compound	space group	case	theory	remark	result	measured
SrPt2As2	P4/nmm	-2.4% biaxial strain in the (100) plane	GGA-PBEsol	-	unit-cell parameter c 9.732 Å; ρ_calc 10.83 g cm⁻³; average nearest-neighbour interatomic distance 2.617 Å; shortest center-to-vertex distance in the As coordination polyhedron 2.448 Å; longest As bond length in the first coordination shell 2.603 Å; relative change in the (100) interplanar spacing 3.150 %	-
RhPtCu₆	P6̄m2	+1% (101̄0) biaxial strain	GGA-PBE	-	unit-cell parameter c 4.316 Å; ρ_calc 10.86 g cm⁻³; average nearest-neighbour interatomic distance 2.606 Å; shortest center-to-vertex distance in the Cu coordination polyhedron 2.586 Å; longest Cu bond length in the first coordination shell 2.743 Å; relative change in the (101̄0) interplanar spacing -1.268 %	-
trigonal Te	P3121	+0.5% biaxial strain in the (10-10) plane	PBE+D3(BJ)	-	unit-cell parameter c 6.005 Å; ρ_calc 6.587 g cm⁻³; average nearest-neighbour interatomic distance 2.917 Å; shortest center-to-vertex distance in the Te coordination polyhedron 2.917 Å; longest Te bond length in the first coordination shell 2.919 Å; relative change in the (101̄0) interplanar spacing -0.587 %	unstrained Te (A8, P3121): a = 4.45, c = 5.88 Å; unstrained Te (trigonal, P3121): density 6.2 g/cm³ (298 K)
lithium hydroxide (LiOH)	P4/nmm	+2% (001) biaxial strain	r2SCAN+D3(BJ)	doubtful: two programs disagree under rev-vdW-DF2	unit-cell parameter c 3.960 Å	unstrained LiOH (tetragonal, P4/nmm): a = 3.55, c = 4.35 Å
Pt₃Fe	P4/mmm	+1.6% uniaxial deformation along [100]	LDA	-	unit-cell parameter c 3.781 Å; ρ_calc 18.86 g cm⁻³; average nearest-neighbour interatomic distance 2.689 Å; shortest center-to-vertex distance in the Fe coordination polyhedron 2.689 Å; longest Fe bond length in the first coordination shell 2.732 Å; average strain perpendicular to the loading direction -0.543 %	unstrained Pt3Fe (isoferroplatinum, Pm-3m): density 18.42 g/cm³ (calculated from X-ray cell)
CsSnI₂Br perovskite	P4/mmm	+1.5% uniaxial deformation along [100]	GGA-PBEsol	-	unit-cell parameter c 5.742 Å; ρ_calc 4.371 g cm⁻³; average nearest-neighbour interatomic distance 3.236 Å; shortest center-to-vertex distance in the Br coordination polyhedron 2.871 Å; longest Br bond length in the first coordination shell 2.871 Å; average strain perpendicular to the loading direction -0.145 %	-
BaGa2B2	I4/mmm	-	GGA-PBE	doubtful	unit-cell parameter c 11.43 Å	-
nickeline (NiAs)	P63/mmc	+1% biaxial strain in the (10-10) plane	GGA-PBEsol	-	unit-cell parameter c 4.992 Å; ρ_calc 7.925 g cm⁻³; average nearest-neighbour interatomic distance 2.420 Å; shortest center-to-vertex distance in the As coordination polyhedron 2.420 Å; longest As bond length in the first coordination shell 2.426 Å; relative change in the (101̄0) interplanar spacing -1.184 %	unstrained NiAs (B8_1, P63/mmc): a = 3.619, c = 5.044 Å; unstrained NiAs (niccolite, P63/mmc): density 7.5 g/cm³
CsAu₃Se₂	P3̄m1	-2.25% (101̄0) biaxial strain	GGA-PBEsol	-	unit-cell parameter c 5.295 Å; ρ_calc 8.403 g cm⁻³; average nearest-neighbour interatomic distance 2.647 Å; shortest center-to-vertex distance in the Au coordination polyhedron 2.442 Å; longest Au bond length in the first coordination shell 2.447 Å; relative change in the (101̄0) interplanar spacing 2.670 %	unstrained CsAu3Se2 (P-3m1): c = 5.205 Å (single crystal, single-crystal diffraction)
KPtS6I	P312	+0.75% biaxial strain in the (10-10) plane	GGA-PBEsol	-	unit-cell parameter c 7.451 Å; ρ_calc 3.768 g cm⁻³; average nearest-neighbour interatomic distance 2.458 Å; shortest center-to-vertex distance in the Pt coordination polyhedron 2.346 Å; longest Pt bond length in the first coordination shell 2.349 Å; relative change in the (101̄0) interplanar spacing -0.618 %	-
Ba2ZrTiO6	P4/mmm	+2.4% uniaxial strain along [100]	LDA	-	unit-cell parameter c 4.060 Å; ρ_calc 6.262 g cm⁻³; average nearest-neighbour interatomic distance 2.165 Å; shortest center-to-vertex distance in the Ti coordination polyhedron 1.975 Å; longest Ti bond length in the first coordination shell 2.030 Å; average strain perpendicular to the loading direction -0.567 %	-
Sr2HfRuO6	I4/m	+1.6% uniaxial strain along [100]	GGA-PBEsol	-	unit-cell parameter c 8.018 Å; ρ_calc 7.167 g cm⁻³; average nearest-neighbour interatomic distance 2.112 Å; shortest center-to-vertex distance in the Hf coordination polyhedron 2.039 Å; longest Hf bond length in the first coordination shell 2.053 Å; average strain perpendicular to the loading direction -0.452 %	-